Experimentally, NaF (Fm-3m) has a volume of 12.49 Å³/atom (341 K, diffraction).
Q: What does rev-vdW-DF2 give for rock-salt sodium fluoride (space group Fm-3m)?
A: The mean atomic volume is 12.6 Å^3/atom.